First-principles data

formula, space group, system, theory, result, experiment
H6 Sc1 Th2, P3̄m1, -, r2SCAN+rVV10, atomic volume 12 Å3/atom, -
BeP2O6, P6222, -, HSE, computed bandgap 8.1 eV, -
Ba1 Cd2 Ge2, I4/mmm, -, r²SCAN, atomic volume 25 Å3/atom, "volume = 25.03 Å³/atom (298 K, diffraction)"
Au1 F5 Li2, I4/mcm, -, r²SCAN, enthalpy of formation -2.1 eV/atom, -
ZnSi2P2, I41/amd, -, r²SCAN, computed lowest direct bandgap 0.06 eV, -
Mo4 O49 P8 Zr8, P1, -, r2SCAN+U, atomic volume 16 Å3/atom, -
Pr1 Pt1, Pnma, -, GGA-PBE, enthalpy of formation -1.1 eV/atom, "Pr1 Pt1 (Cmcm): formation enthalpy = -206.9 kJ/mol (298 K, high temperature calorimetry)"
Hg2OI, C2/c, -, r²SCAN, atomic volume 26 Å3/atom, volume = 25.21 Å³/atom (diffraction)
Mn2 Sb1 Te1 Tl1, P3m1, -, a test of r2SCAN's magnetic order (no splitting calculated), mean AM spin splitting at the HSE06 level 0.000 eV, -
C2 Li1, P6/mmm, -, GGA-PBE, density 2.53 g cm⁻³; E_coh per atom 5.59 eV/atom; DOS at the Fermi level 0.08 per eV per atom, -
F6 Fe1 Mn1, C2/c, element: Mn, PBEsol+U+V (U and V by linear response), maximum local magnetic moment (PBEsol+U+V) 3.94 μB, -
HoAuSi, P63mc, -, GGA-PBE, enthalpy of formation -0.8 eV/atom, -
Ba2Ge, Pnma, -, HSE, atomic volume 39 Å3/atom, volume = 38.42 Å³/atom (diffraction)
Ca3NbBi5, P63/mcm, -, r²SCAN, atomic volume 29 Å3/atom, -
Ag1 F2 K1, Fd3̄m, -, HSE, computed lowest direct bandgap 3.76 eV, -
Ca1 Co1 O2, I4̄2d, -, r2SCAN+U, site magnetic moment (max.) 2.48 μB; saturation magnetisation μ_0M_s 0.00 T; ferromagnetic stabilization energy relative to the lowest competing magnetic order -7.3 meV per magnetic atom, -